Q: What does GGA-PBEsol give for GaAl$_{2}$As$_{2}$Sb [I$\bar{4}$m2] (at 1.5 GPa)?
A: The cell volume per atom is 24 A^3/atom.

Q: What does GGA-PBEsol give for Ca2HfZrSbP3 [Pm]?
A: The cell volume per atom is 22 A^3/atom.

Task: estimate the r²SCAN result for BaLaAuTe$_{3}$ [Cmcm].
Answer: cell volume per atom 34 A^3/atom

Q: What does vdW-DF3-opt2 give for Sr$_{2}$AlTaO$_{6}$ [R$\bar{3}$]?
A: The cell volume per atom is 12 A^3/atom.

Q: What does GGA-PBEsol give for TiNb$_{2}$WP$_{4}$ [Pmm2]?
A: The cell volume per atom is 15 A^3/atom.

Q: What does GGA-PBEsol give for Cd$_{3}$In$_{3}$Bi$_{3}$SeS$_{2}$ [Cm]?
A: The cell volume per atom is 32 A^3/atom.

Q: What does SevenNet-0 (machine-learned potential) give for Mg4ZnGa [P4/mmm]?
A: The cell volume per atom is 20 A^3/atom.

Task: estimate the GGA-PBEsol result for ScNi$_{4}$Cu [F$\bar{4}$3m] (at 4 GPa).
Answer: cell volume per atom 12 A^3/atom

Q: What does MACE-MPA-0+D3(BJ) (machine-learned potential) give for ScAuO2 [R-3m] (+3% biaxial strain in the (0001) plane)?
A: The cell volume per atom is 14 A^3/atom.

Q: What does HSE give for Al2In2P2AsSb [P1]?
A: The cell volume per atom is 26 A^3/atom.

Task: estimate the LAK result for IrCu [P4/nmm].
Answer: cell volume per atom 14 A^3/atom

Task: estimate the MACE-MPA-0 (machine-learned potential) result for MgCdPd3Si [R3m] (+0.8% uniaxial strain along [1-100]).
Answer: cell volume per atom 17 A^3/atom

Q: What does optB88-vdW give for GeS$_{2}$ [P3$_{1}$21] (-0.75% biaxial strain parallel to (0001))?
A: The cell volume per atom is 23 A^3/atom.
In experiments on unstrained GeS2 (I-42d), the volume is 22.88 Å³/atom (diffraction).

Task: estimate the GGA-PBEsol result for Cs$_{2}$AgBiBr$_{6}$ double perovskite (+1.5% biaxial strain parallel to (001)).
Answer: cell volume per atom 36 A^3/atom

Q: What does LAK give for PdAl2 [Fm-3m]?
A: The cell volume per atom is 18 A^3/atom.

Q: What does mBEEF give for Sr$_{3}$Zn$_{3}$BiAs$_{2}$H$_{3}$ [R3] (at 5 GPa)?
A: The cell volume per atom is 19 A^3/atom.

Task: estimate the r²SCAN result for In2Ga5P4As3 [Cm].
Answer: cell volume per atom 23 A^3/atom

Task: estimate the r²SCAN+SOC result for Nb3Cu2AuZn6 [Cmmm].
Answer: cell volume per atom 15 A^3/atom

Task: estimate the MACE-MPA-0 (machine-learned potential) result for Sc$_{6}$Ni$_{2}$RuIr$_{3}$ [C2/m].
Answer: cell volume per atom 16 A^3/atom

Task: estimate the SevenNet-l3i5 (machine-learned potential) result for cubic BaZrO3 [Pm-3m].
Answer: cell volume per atom 15 A^3/atom
Experiment gives it a volume of 14.73 Å³/atom (diffraction).

Q: What does EAM (force field) give for TiNiPd$_{2}$ [F222]?
A: The cell volume per atom is 15 A^3/atom.

Task: estimate the HSE result for Ca$_{3}$PbS$_{4}$ [P4/mmm].
Answer: cell volume per atom 24 A^3/atom

Task: estimate the HISS result for Hf2ZrIn3 [Cmmm].
Answer: cell volume per atom 21 A^3/atom

Task: estimate the PET-OMat-S (machine-learned potential) result for TaPd$_{2}$ [Immm] (+3.6% biaxial strain parallel to (001)).
Answer: cell volume per atom 17 A^3/atom
When unstrained TaPd2 (Immm) is measured, the volume is 15.36 Å³/atom (diffraction).